CuAu-type NbIr; PET-OMAD-S (machine-learned potential); mean atomic volume 15.6 Å³/atom [experimental value: volume = 15.67 Å³/atom (diffraction)]
HfTiC in R3m, no. 160; PET-OMat-S (machine-learned potential); c44 39.50 GPa; Poisson's ratio from the Hill-averaged bulk and shear moduli 0.296; longitudinal acoustic velocity (polycrystalline average) 4.968 km s⁻¹; polycrystalline transverse sound velocity 2.675 km s⁻¹; Debye characteristic temperature from elastic data 361.7 K
CaSn in Cmcm, no. 63; DFT-LDA; E_f -0.75 eV atom⁻¹ [experimental value: formation enthalpy = -38 kcal/mol (298 K)]
rock-salt SrTe in Fm-3m; GGA-PBE; mean atomic volume 38.0 Å³/atom
ordered Li2Se0.5S0.5 in R-3m, no. 166, 1 + 1 superlattice; GGA-PBEsol; mean atomic volume 16.3 Å³/atom
Ba2NH in R-3m, no. 166; vdW-DF2; E_f -0.92 eV atom⁻¹
TiTa2 in Cmcm, no. 63; GGA-PBEsol; density ρ 13.19 g/cm^3; mean NN distance 2.814 angstrom; lattice parameter along the a axis 3.274 angstrom; lattice constant b 13.79 angstrom; c lattice constant 4.570 angstrom; first-shell ⟨d⟩ at the Ta site 2.897 angstrom
KTaO3 in Pm-3m, at 6 GPa; GW (G0W0@PBE); computed bandgap 3.37 eV [experimental value: KTaO3 (Pm-3m) at ambient pressure: band gap = 3.4 eV]
V2AlC in P63/mmc, on the lattice of Ti2AlC; GGA-PBEsol; phonon contribution to the basal-plane electrical resistivity at 300 K 25.01 uOhm cm; 300 K lattice-scattering resistivity along c 43.14 uOhm cm; electron-phonon interaction constant lambda 0.319; electron mean free path (EMFP) at 300 K 4.914 nm [experimental value: unstrained V2AlC (211 MAX phase, P63/mmc): resistivity = 25 μΩ cm (300 K); unstrained V2AlC (P63/mmc): resistivity = 25 μΩ cm (300 K)]
YAg2B2C in I4/mmm, no. 139; PET-OMat-S (machine-learned potential); lowest zone-center optical phonon frequency (negative if imaginary) 28.85 cm-1
YRh2Ge2 in I4/mmm, no. 139; GGA-PBE; mean atomic volume 17.8 Å³/atom [experimental value: volume = 17.18 Å³/atom (diffraction)]
ordered Ga0.75Al0.25Sb in P-4m2, no. 115; PET-OMAD-S (machine-learned potential); bulk modulus 48 GPa